RhZrSb [F-43m] by DFT (r2SCAN) -> volume 20.8 Å³/atom
CdUO4 [Cmmm] by DFT (r2SCAN) -> C11 233 GPa, C12 46.5 GPa, C13 94.9 GPa, C22 181 GPa, C23 118 GPa, C33 356 GPa
AlGa2BiO6 [C2/c] by DFT (r2SCAN) -> unsigned quadrupole coupling constant (QCC) of Ga 39.4 MHz, frequency of the uppermost Ga NQR line 20.2 MHz, principal EFG component V_zz at the Al site 1.83 ×10²¹ V/m², (V_xx − V_yy)/V_zz at the Al site 0.63, unsigned quadrupole coupling constant (QCC) of Al 6.49 MHz, frequency of the uppermost Al NQR line 1.82 MHz
AuNa2F6 [P2_1/c] by DFT (r2SCAN) -> magnetisation μ_0M 0.091 T
PbRb2I2Br2 [I4/mmm] by r²SCAN+rVV10 -> E_hull 49 meV atom⁻¹, cohesion energy 2.94 eV/atom, density 4.23 g cm⁻³, formation energy E_f calculated with spin–orbit coupling (SOC) -1.374 eV/atom
Zr4GeN2 [Cmcm] by DFT (r2SCAN) -> CIELAB lightness L* 76, redness (a*) 0.00, CIELAB b* 9, chroma C* 9
Ba2RhCu [R3m] by r²SCAN+rVV10 -> number of electrons in occupied 5p states per Ba atom 6.0, centroid of the occupied Ba 5p PDOS (E_F = 0) -13.87 eV, number of electrons in occupied 4d states per Rh atom 8.9, centroid of the occupied Rh 4d PDOS (E_F = 0) -1.76 eV, number of electrons in occupied 3d states per Cu atom 9.8, centroid of the occupied Cu 3d PDOS (E_F = 0) -2.82 eV
Cr2Cu3CaSb2O12 [Pn-3], Mössbauer signal from 121Sb nuclei by DFT (r2SCAN) -> Sb IS vs. InSb 8.16 mm/s, e²qQ for Sb 0.69 mm/s, principal EFG component V_zz at the Sb site -1.58 ×10²¹ V/m², (V_xx − V_yy)/V_zz at the Sb site 0.00
chloropyromorphite (Pb5P3O12Cl) by DFT (r2SCAN) -> number of electrons in occupied 6s states per Pb atom 1.9, occupied Pb 6s band center relative to the valence band maximum -5.16 eV, number of electrons in occupied 6p states per Pb atom 0.8, occupied Pb 6p band center relative to the valence band maximum -3.58 eV, number of electrons in occupied 3p states per P atom 1.0, occupied P 3p band center relative to the valence band maximum -5.12 eV
Al3Cu2Sr2 [C2/m] by DFT (r2SCAN) -> mean atoms-in-molecules (AIM) basin volume for Sr 21.0 Å³, mean atoms-in-molecules (AIM) basin volume for Cu 25.3 Å³, mean atoms-in-molecules (AIM) basin volume for Al 19.8 Å³
Ir4Ce5 [Pnma] by DFT (r2SCAN) -> volume 23.1 Å³/atom [experimental value: volume = 23.27 Å³/atom (diffraction)]
BaNbO6As [P2_1/c] by DFT (r2SCAN) -> rigidity modulus 27.5 GPa, elastic modulus 72.3 GPa, Poisson coefficient 0.31, density 4.74 g cm⁻³, modulus of hydrostatic compression 59.0 GPa, universal anisotropy index A^U 1.3
La2Pb4O7 [P-1] by r²SCAN+rVV10 -> electron effective mass parallel to the layers 0.59 mₑ, density of states effective mass for electrons 2.8 mₑ, electron effective density of states (Nc) at 300 K 1.2e+20 per cm³, energy difference between the first and second conduction bands 0.02 eV, m_h 2.1 mₑ, in-plane m_h* 2.1 mₑ
Ir8La3Ca [R3m] by DFT (r2SCAN) -> bare Drude plasma energy 2.64 eV, lowest principal unscreened plasma frequency 2.51 eV, position of the lowest plasmon resonance 12.68 eV, −ε′/ε″ (633 nm) 0.37, percentage of solar radiation absorbed by an opaque slab 34 %, visible transmittance T_vis at a film thickness of 10 nm 18 %
HfTi2S [Cmcm] by DFT (r2SCAN) -> volume 16.1 Å³/atom
Pd5Ba7 [C2/m] by DFT (r2SCAN) -> Ba 5d contribution to N(E_F) in states per eV per Ba atom 0.56, Pd 4d contribution to N(E_F) in states per eV per Pd atom 0.044
MnSc2C3 [Pbam] by DFT (r2SCAN) -> number of electrons in occupied 3d states per Sc atom 1.8, centroid of the occupied Sc 3d PDOS (E_F = 0) -3.20 eV, number of electrons in occupied 3d states per Mn atom 5.6, centroid of the occupied Mn 3d PDOS (E_F = 0) -2.75 eV, number of electrons in occupied 2p states per C atom 3.4, centroid of the occupied C 2p PDOS (E_F = 0) -4.09 eV
UIBr2 [Cmcm] by r²SCAN+rVV10 -> magnetisation μ_0M 0.27 T
BiHfMg [P4/nmm] by DFT (r2SCAN) -> volume 23.9 Å³/atom
SnFeF6 [P-1], Mössbauer signal from 119Sn nuclei by DFT (r2SCAN) -> δ(Sn) relative to CaSnO3 or SnO2 -0.28 mm/s, Sn Mössbauer ΔE_Q -0.22 mm/s, principal EFG component V_zz at the Sn site 2.32 ×10²¹ V/m², (V_xx − V_yy)/V_zz at the Sn site 0.88
AuCuSe3S [P2_1/m] by DFT (r2SCAN) -> unsigned quadrupole coupling constant (QCC) of S 36.3 MHz, frequency of the uppermost S NQR line 18.8 MHz
AgLa2 [I4/mcm] by DFT (r2SCAN) -> imaginary part of the interband dielectric function at 0.5 eV 114, imaginary part of the interband dielectric function at 0.75 eV 80, imaginary part of the interband dielectric function at 1 eV 51, imaginary part of the interband dielectric function at 1.25 eV 39, imaginary part of the interband dielectric function at 1.5 eV 28, imaginary part of the interband dielectric function at 2 eV 16
Sn2IrCoTa2 [Pm] by DFT (r2SCAN) -> valence-band separation E_v1 − E_v2 0.00 eV
CoZrGe2 [P4/nmm] by DFT (r2SCAN) -> C11 212 GPa, C12 67.1 GPa, C13 81.7 GPa, C33 179 GPa, C44 101 GPa, C66 112 GPa